[DFT (PBEsol)] CdGeN₂ [R3m, No. 160]: mean density of states in a window of roughly ±0.2 eV centred on EF = 0.116 states/eV per atom
[vdW-DF-cx] GeSi₆C [P1, No. 1], on the lattice of SnSi6C: mean density of states in a window of roughly ±0.2 eV centred on EF = 0.082 states/eV per atom
[DFT (PBE)] stannite SnMnCu₂S₄ [I-42m, No. 121]: mean density of states in a window of roughly ±0.2 eV centred on EF = 0.116 states/eV per atom, spin polarization near EF = 18.27 %, highest spin magnetic moment among all atomic sites = 4.115 μB [experiment: ordered moment 4.28 μB (single crystal, for Mn, 2 K, single-crystal neutron diffraction)]
[DFT (PBEsol)] OsTiP [P-62m, No. 189], -3% biaxial strain in the (10-10) plane, other dimensions held (remark: doubtful: the average over energy may be far from the value at the Fermi level itself, and can even change the other way): mean density of states in a window of roughly ±0.2 eV centred on EF = 0.688 states/eV per atom
[r2SCAN+rVV10] Si₅Ge₃Sn₂ [R3m, No. 160], +0.75% biaxial strain in the (0001) plane: mean density of states in a window of roughly ±0.2 eV centred on EF = 0.037 states/eV per atom
[DFT (PBE)] SnVO₄ [Cmmm, No. 65], at 3 GPa: mean density of states in a window of roughly ±0.2 eV centred on EF = 0.225 states/eV per atom, spin polarization near EF = 100 %, highest spin magnetic moment among all atomic sites = 0.997 μB
[GFN1-xTB (tight binding)] NbSe2 [R-3m]: mean density of states in a window of roughly ±0.2 eV centred on EF = 1.192 states/eV per atom, Fermi-surface average of vF = 2.048 10⁵ m/s
[DFT (PBE)] Pb₂MnCa [I-4m2, No. 119], +2% biaxial strain in the (001) plane, other dimensions held: mean density of states in a window of roughly ±0.2 eV centred on EF = 0.750 states/eV per atom, highest spin magnetic moment among all atomic sites = 3.743 μB, energy relative to the unstrained structure = 5.738 meV/atom, average of the two in-plane principal stresses (tension taken as positive) = 1.719 GPa
[DFT-LDA] WC-type TaAs, +3% biaxial strain in the (0001) plane: mean density of states in a window of roughly ±0.2 eV centred on EF = 0.169 states/eV per atom, Fermi-surface average of vF = 3.866 10⁵ m/s, energy relative to the unstrained structure = 22.80 meV/atom, average of the two in-plane principal stresses (tension taken as positive) = 7.173 GPa
[DFT (PBEsol)] Co₇Fe₃ [Amm2, No. 38], +2% biaxial strain in the (001) plane, other dimensions held: mean density of states in a window of roughly ±0.2 eV centred on EF = 1.204 states/eV per atom, spin polarization near EF = -63.23 %, highest spin magnetic moment among all atomic sites = 2.438 μB, average of the two in-plane principal stresses (tension taken as positive) = 8.540 GPa
[DFT-LDA] NaMoS3 [Pm-3m]: mean density of states in a window of roughly ±0.2 eV centred on EF = 0.544 states/eV per atom, Voigt–Reuss–Hill shear modulus = 31.93 GPa, E_Hill = 86.36 GPa, single-crystal elastic constant C11 = 159.7 GPa, single-crystal elastic constant C12 = 66.25 GPa, single-crystal elastic constant C44 = 24.64 GPa
[DFT (r2SCAN)] InAu₄Y [F-43m, No. 216] (remark: doubtful): mean density of states in a window of roughly ±0.2 eV centred on EF = 0.108 states/eV per atom
[DFT (PBEsol)] PdNi3Ag2Sn2 [Pm]: mean density of states in a window of roughly ±0.2 eV centred on EF = 0.601 states/eV per atom
[DFT (r2SCAN)] Cu₃InO₂ [R-3m, No. 166]: mean density of states in a window of roughly ±0.2 eV centred on EF = 0.076 states/eV per atom
[DFT (r2SCAN)] HgGaSSe, sheet, -1% biaxial strain in its plane: mean density of states in a window of roughly ±0.2 eV centred on EF = 0.336 states/eV per atom
[PBE+D3(BJ)] Ag2CdPb [F-43m]: mean density of states in a window of roughly ±0.2 eV centred on EF = 0.345 states/eV per atom, Fermi-surface average of vF = 10.88 10⁵ m/s